| Formula | Symmetry | System | Theory | Remark | Result | observed |
|---|---|---|---|---|---|---|
| ordered Mg0.25Zn0.75Se | P-43m | - | r2SCAN | - | static k value 8.8 | - |
| Li1 Mg1 | P-6m2 | - | OFR2 | - | density of electronic states g(E) within roughly 0.2 eV on either side of the Fermi level 0.472 states/eV per atom; Drude ħω_p (rms average over x, y and z) 6.916 eV; free-carrier plasma energy in the ab plane 7.311 eV; c-axis unscreened plasma energy 6.049 eV; ρ0λ averaged over transport directions 9.542 10⁻¹⁶ Ω m²; basal-plane resistivity scaling figure of merit (ρ0λ) 8.497 10⁻¹⁶ Ω m² | - |
| ordered Sn0.5Ge0.5 | P-3m1 | - | vdW-DF3-opt1 | - | lowest ω_opt(Γ) (< 0 if imaginary) 34.25 1/cm | - |
| Au3 Pd5 Pt4 | Cm | - | r2SCAN | doubtful | mixing enthalpy with respect to P-3m1 PtPd2 and P-3m1 PtAu2 -28.03 meV/atom | - |
| Mg3Y3CuSi2 | P-62m | - | HSEsol | - | density of electronic states g(E) within roughly 0.2 eV on either side of the Fermi level 0.195 states/eV per atom | - |
| Pt2 Se4 Te2 Ti1 | P-3m1 | -2% [11-20] uniaxial strain | HSE06+D3(BJ) | - | V/N 21.2 Å^3/atom | - |
| orthorhombic CuGeO3 | - | biaxially strained by +1% in the (001) plane | HSE03 | not the ground state | magnetization M 0.20 μB per atom | - |
| Ga1 Pr1 Se2 | Pm | - | PBEsol | - | V/N 22.6 Å^3/atom | - |
| Ag2 Ca1 Ge1 S4 | I222 | +1.5% [100] uniaxial strain, lateral dimensions fixed | PBEsol | - | strain energy per atom 1.584 meV/atom; axial stress under uniaxial loading (tensile positive) 1.589 GPa | - |
| ordered BaMg0.5Zn0.5Ge | P-4m2 | - | r²SCAN+SOC | - | density of electronic states g(E) within roughly 0.4 eV on either side of the Fermi level 0.129 states/eV per atom | - |
| O2 Se1 | C2/c | - | PET-OMat-S+D3(BJ) (machine-learned potential) | - | V/N 15.6 Å^3/atom | O2 Se1 (P42/mbc): volume 14.58 Å³/atom (139 K, diffraction) |
| Ga1 Sr1 Zn3 | I4mm | - | r2SCAN | - | ΔHf -0.33 eV/atom | - |
| Ba3SrNb2O9 | P-3m1 | +1.2% biaxial strain in the (0001) plane | r2SCAN | - | V/N 15.8 Å^3/atom | unstrained Ba3SrNb2O9 (P63/mmc): volume 16.33 Å³/atom (diffraction) |
| ordered Hf0.5Zr0.5S2 | P2/m | biaxially strained by -1.6% in the (001) plane | PBEsol on HSE06 bands+SOC | - | mean mobility of electrons over crystal directions at room temperature 37.04 cm²/Vs; mean electron mobility in the plane of strain at room temperature 41.73 cm²/Vs; μe,⊥(300 K) along the strain-plane normal 27.66 cm²/Vs; μh (300 K, directional average) 31.11 cm²/Vs; average hole drift mobility in the plane of strain at room temperature 39.96 cm²/Vs; hole mobility μ⊥ at room temperature (perpendicular to the strain plane) 13.41 cm²/Vs | - |
| Cu4 Hf1 W1 | F-43m | cell parameters taken from HfWZn4 | PBEsol | - | density of electronic states g(E) within roughly 0.2 eV on either side of the Fermi level 1.260 states/eV per atom; spin polarization near the Fermi level -1.93 %; highest spin moment of any atom 0.620 μ_B | - |
| Ca1 Ni3 | R-3m | - | PBEsol+DMFT | - | largest screened d-shell local moment in the paramagnetic phase 0.245 μ_B; highest instantaneous on-site magnetic moment of the d electrons 1.004 μ_B; quasiparticle mass enhancement 1.894 | - |
| Al1 As2 B1 | P-4m2 | biaxially strained by +1.5% in the (001) plane | PET-MAD-S 1.6 (machine-learned potential) | - | V/N 18.4 Å^3/atom | - |
| Al1 Pd1 | Pmmn | - | HSE06 | doubtful: it relaxed to a cell whose proportions differ from the given one's by over 8% | calculated energy gap 0.00 eV | - |
| NiSi2 | Pnnm | - | r2SCAN | - | density of electronic states g(E) within roughly 0.2 eV on either side of the Fermi level 0.274 states/eV per atom | - |
| Hf1 O4 Sn1 | Cmmm | biaxially strained by -2.25% in the (100) plane | HSE06 | - | calculated energy gap 4.35 eV | - |
| N3 W1 Y1 | P21/m | - | MS0 | - | calculated energy gap 1.62 eV | - |
| Na8 O3 Se1 | Pm-3m | - | PBEsol | - | crystal density 2.538 g/cm³; average nearest-neighbor distance 2.515 angstrom; unit cell dimension a 5.881 angstrom; average distance from O to its 8 nearest neighbors 2.498 angstrom; average distance from Se to its 8 nearest neighbors 2.704 angstrom | - |
| Au2 Pt1 Zn1 | I4/mmm | - | PET-OMAD-S (machine-learned potential) | - | Hill shear modulus 39.43 GPa; aggregate Young's modulus Y (VRH) 109.4 GPa; frequency of the highest optical mode at Γ in the computed cell 174.3 1/cm; Poisson's ratio from the Hill-averaged bulk and shear moduli 0.387; polycrystalline longitudinal sound velocity 3.508 km s⁻¹; polycrystalline shear wave velocity 1.507 km s⁻¹ | - |
| Cd1 N1 S1 Se2 | P-1 | - | rVV10 | - | V/N 21.0 Å^3/atom | - |